crystal	symmetry	system	method	remark	result	observed
GeSi5	Cm	(001)-plane biaxial strain: +2.4%, cell clamped out of plane	DFT (PBEsol)	-	calculated minimum direct energy gap 0.458 eV	-
Ta2NbWS8	P2/m	-	DFT (PBE)	-	average S-site bond length (3 nearest neighbors) 2.444 Å	-
Ba2ZrTiO6	Fm-3m	+3% uniaxial strain along [001]	r2SCAN meta-GGA	-	calculated minimum direct energy gap 2.791 eV	-
Mo	Im-3m	P = 12 GPa	r2SCAN meta-GGA	-	calculated bandgap energy 0.00 eV	Mo (Im-3m) at ambient pressure: band gap = 0 eV (a metal, no gap)
ZrHfAl4C5	R3m	(0001) in-plane biaxial strain of -0.75%	r2SCAN meta-GGA	-	cell volume per atom 11.7 Å3/atom	-
Ni3PtGe4	Pm	(100) in-plane biaxial strain of -1%	DFT (PBEsol)	-	calculated bandgap energy 0.00 eV	-
Hf2Ge	I4/mcm	(001) in-plane biaxial strain of +2%	optB88-vdW	-	calculated bandgap energy 0.00 eV	unstrained Hf2Ge (I4/mcm): band gap = 0 eV (metallic, no gap)
BaPbHf2O6	P4/mmm	at 7.5 GPa	MACE-MPA-0+D3(BJ) (machine-learned potential)	-	cell volume per atom 13.8 Å3/atom	-
ZrN	P63/mmc	(0001) in-plane biaxial strain of -1.5%	r2SCAN meta-GGA	doubtful	avg. Fermi velocity vF 4.735 10⁵ m/s	-
Cu2NiAg	F-43m	-	DFT-LDA	-	cell volume per atom 12.1 Å3/atom	-
4H-Ag	-	-	rev-vdW-DF2	-	electronic density of states near the Fermi level (within about 0.2 eV) 0.270 states/eV per atom; avg. Fermi velocity vF 13.74 10⁵ m/s	-
Na2NiP2O7	C2/c	-	PBE+U	-	formation energy -2.42 eV/atom	-
VLiF3	R-3	-	LDA+U	-	largest atomic spin magnetic moment 2.342 μ_B	-
SnS2	-	sheet	WC	-	calculated minimum direct energy gap 1.798 eV	-
Zn3CdS3Se	R3m	-	SevenNet-0 (machine-learned potential)	without LO-TO splitting	highest optical phonon frequency at Γ 277 1/cm	-
AlTi	P4/nmm	-1% uniaxial strain parallel to [100]	DFT (PBEsol)	without LO-TO splitting	highest optical phonon frequency at Γ 280 1/cm	-
ordered Mg0.6Zn0.4O	R-3m	P = 4 GPa	DFT (PBE)	-	hole effective mass mh* harmonically averaged over directions 1.190 m0	-
Na6CO	P-6m2	-	DFT (PBE)	-	volumetric mass density 1.866 g/cm3; average nearest-neighbor distance 2.542 Å; lattice parameter along the a axis 4.639 Å; unit-cell edge length c 7.925 Å; average O-site bond length (11 nearest neighbors) 2.862 Å	-
ZrSi2N4	Pm	-1.2% uniaxial strain parallel to [010]	DFT (PBE)	-	cell volume per atom 12.3 Å3/atom	-
ordered Sn0.75Ge0.25O2	Cmmm	-1% uniaxial strain parallel to [010]	DFT (PBEsol)	-	distance from tin to the furthest atom in its first coordination sphere 2.082 Å; ⟨ε⊥⟩ 0.115 %	-
Fe7O8	R-3m	-	DFT-LDA	-	electronic density of states near the Fermi level (within about 0.4 eV) 0.814 states/eV per atom; degree of spin polarisation around EF -11.63 %; largest atomic spin magnetic moment 3.349 μ_B	-
CoPdSbAs	Pmm2	+2.4% biaxial strain in the (001) plane, other dimensions held	r2SCAN meta-GGA	doubtful: the k-mesh, or the interpolation on it, may be too coarse	electronic density of states near the Fermi level (within about 0.2 eV) 0.595 states/eV per atom	-
YLiNCl	R3m	-	PBE+D3(BJ)	-	formation energy -1.70 eV/atom	-
TiWMoAl	F-43m	-	DFT (PBE)	-	lowest Γ-point phonon frequency excluding acoustic modes (imaginary reported as negative) 125.4 1/cm	-